Simulation summary

| Crystal | Symmetry | Method | V/N [Å3/atom] | expt. |
|---|---|---|---|---|
| orthorhombic PdS2 | Pbca | rVV10 | 19.8 | volume = 18.99 Å³/atom (diffraction) |
| CaBa2B2O6 | C2/m | PBEsol | 13.7 | volume = 13.76 Å³/atom (diffraction) |